DFT results

[PET-OMAD-S (machine-learned potential)] LaYSn6 [#225]: bulk modulus K = 58 GPa
[DFT (PBEsol)] GaScN2 [#156], keeping the GaAlN2 lattice: average nearest-neighbor distance ⟨dNN⟩ = 1.891 Å, average distance from the Sc site to its 4 nearest neighbors = 1.961 Å
[PET-OMat-S (machine-learned potential)] Nowotny–Juza LiMgAs: E_form = -0.75 eV/atom
[DFT (PBEsol)] GaInN2 [I-42d], on the lattice of ScInN2: average nearest-neighbor distance ⟨dNN⟩ = 2.084 Å, average distance from the Ga site to its 4 nearest neighbors = 2.035 Å
[DFT (PBE)] Zr2CN [#123]: mean atomic volume = 12.5 Å³/atom
[GLLB-SC] Cd2SSe [P-4m2]: electron effective mass = 0.13 m_0
[LDA+SOC] B1 barium selenide: mean atomic volume = 34.1 Å³/atom; vs lab value: volume 35.94 Å³/atom (diffraction)
[DFT (PBEsol)] TaWN [P4/nmm]: E_form = -0.85 eV/atom